Q: What does HSE give for GeS2 in I-42d, no. 122?
A: The calculated smallest direct gap is 3.922 eV.

Task: estimate the r²SCAN result for YZn2Ga in Amm2, no. 38.
Answer: formation enthalpy -0.5 eV per atom

Q: What does PBEsol+DMFT give for HfFeIrIn in F-43m, no. 216?
A: The long-time d-shell moment in the paramagnet (maximum over sites) is 0.436 μB, the maximum instantaneous local moment of a d shell is 1.773 μB and the quasiparticle mass enhancement 1/Z is 1.694.

Task: estimate the SevenNet-0 (machine-learned potential) result for TaPd in P4/nmm, no. 129 (uniaxial strain ε = +1.6% along [100]).
Answer: volume per atom 17 A^3/atom

Task: estimate the r²SCAN result for MgPt2Cd in I4/mmm (remark: without LO-TO splitting).
Answer: top zone-centre optical mode 271 cm-1

Q: What does r²SCAN give for RhIn2 in P4/mmm, no. 123?
A: The density of states N(E) averaged over approximately EF ± 0.2 eV is 0.466 states/eV per atom and the average electron speed at the Fermi level is 7.448 10⁵ m/s.

Q: What does PET-OMAD-S+D3(BJ) (machine-learned potential) give for Cs4BaSr3As2Sb2 in Fmm2, no. 42?
A: The bulk elastic modulus is 18 GPa.

Task: estimate the GGA-PBEsol result for TiCuAl2 in P4/mmm, no. 123 (at the lattice parameters of ScCuAl2).
Answer: density of states N(E) averaged over approximately EF ± 0.2 eV 0.527 states/eV per atom and average electron speed at the Fermi level 4.255 10⁵ m/s

Task: estimate the GGA-PBEsol result for HgBe4Se4Te in Imm2, no. 44.
Answer: formation enthalpy -0.5 eV per atom

Q: What does r²SCAN+SOC give for Zn2GeSiBiSb3 in P1?
A: The density of states N(E) averaged over approximately EF ± 0.2 eV is 0.016 states/eV per atom.

Task: estimate the TM result for InAsSSe3 in P1, no. 1.
Answer: formation enthalpy -0.2 eV per atom

Q: What does GGA-PBEsol give for Hf3N4 in C2/m, no. 12?
A: The formation enthalpy is -1.8 eV per atom.

Q: What does BLYP give for Ni3Pd in I4/mmm, no. 139 (at the lattice parameters of Pt3Pd)?
A: The density of states N(E) averaged over approximately EF ± 0.2 eV is 2.136 states/eV per atom, the average electron speed at the Fermi level is 1.953 10⁵ m/s, the spin polarization around the Fermi energy is -83.86 % and the max. atomic spin moment ms is 0.839 μB.

Q: What does r²SCAN give for NbW5Ta2 in I4/mmm, no. 139 (at the lattice parameters of NbW5Mo2)?
A: The bulk resistivity at room temperature is 4 μΩ-cm.

Task: estimate the SevenNet-0 (machine-learned potential) result for In2Al5P3Sb4 in R3m, no. 160.
Answer: bulk elastic modulus 52 GPa

Task: estimate the HSE result for BaSe3 in Cmcm, no. 63.
Answer: volume per atom 34 A^3/atom
In the lab, BaSe3 (P-421m) shows a volume of 28.15 Å³/atom (diffraction).